Calculated properties

With DFT (PBEsol), we obtain for V$_{3}$Sb (Pm$\bar{3}$n, #223) (keeping the V$_{3}$Ge lattice) (remark: without LO-TO splitting) a highest optical phonon frequency at Γ of 341 cm⁻¹.
With MACE-MPA-0 (machine-learned potential), we obtain for Sc$_{2}$SeO (R$\bar{3}$m, #166) (remark: without LO-TO splitting) a highest optical phonon frequency at Γ of 259 cm⁻¹.
With DFT (PBEsol), we obtain for MgKPCl$_{6}$ (P312, #149) (+1.2% (10$\bar{1}$0) biaxial strain) (remark: without LO-TO splitting) a highest optical phonon frequency at Γ of 370 cm⁻¹.
Measurements on AgGaO2 (R-3m) find a highest zone-centre phonon of 674 cm⁻¹ (3-layer polytype, powder, Raman). With DFT-LDA, we obtain for alpha-silver gallium oxide (remark: without LO-TO splitting) a highest optical phonon frequency at Γ of 679 cm⁻¹.